Formula; Space group; Functional; Atomic volume [Å3/atom]; experimental value
Ba₃LaTa₂O₉; P-3m1; r²SCAN; 16; -
Bi₃B₅O₁₂; Pnma; r2SCAN+rVV10; 12; volume = 11.72 Å³/atom (diffraction)
Ta₂V₃W; R-3m; r²SCAN; 15; -
Cs₂GeTe₄; Pnma; r2SCAN+rVV10; 40; -
Rh₂IrZn; Cm; r²SCAN; 14; -
YGaAl; C2/m; r²SCAN; 21; -
ZrTaPt4; C2/m; r²SCAN; 17; -
CaAg₂Ga₂; I4/mmm; r²SCAN; 20; -
NaV₃Cl₈; R-3m; r2SCAN+U+rVV10; 22; -
Sc3CoGa5; Amm2; r²SCAN; 17; -
MgAg5Zn6; Immm; r²SCAN; 16; -
SrMg2IrZn; P4/mmm; r²SCAN; 24; -
Fe₄CoAl; P4/mmm; r²SCAN; 12; -
Sr₂HfNbO₆; P4/mmm; r²SCAN; 14; -
Sr₂Pt₂Ge; C2/c; r²SCAN; 23; -
Cs₂CuCdCl₆; I4/mmm; r2SCAN+rVV10; 27; -
Sc₃Mo₂Ge₄; Pnma; r²SCAN; 17; -
Y3Mn2Fe7; R-3m; r²SCAN; 16; -
SrRh₂Zn; R-3m; r²SCAN; 22; -
Mg3SnTe4; P2/c; r2SCAN+rVV10; 28; -
Sn; I4₁/amd; r²SCAN; 28; Sn (I4/mmm): volume = 29.51 Å³/atom (diffraction)
RbHg₂TiBr₈; P-1; r2SCAN+U+rVV10; 32; -
ScZrFeCu; F-43m; r²SCAN; 17; -
Rh₂Pd₄Pt₅; C2/m; r²SCAN; 15; -
SrRhSb; Pnma; r²SCAN; 24; -
CrMnFeAs; F-43m; r²SCAN; 13; -
CdIr2S4; Fd-3m; r²SCAN; 19; -
C₄H₁₄N₂O₁₀Te₂V₂; P2₁/c; r2SCAN+U+rVV10; 10; volume = 9.90 Å³/atom (100 K, diffraction)
Fe₂Pd₄Au₃; C2/m; r²SCAN; 15; -
Ti5Fe4Au; P4/mmm; r²SCAN; 14; -
CeMn₂Ge₂; I4/mmm; r²SCAN; 19; -
LaSc₃Al₈; R3m; r²SCAN; 19; -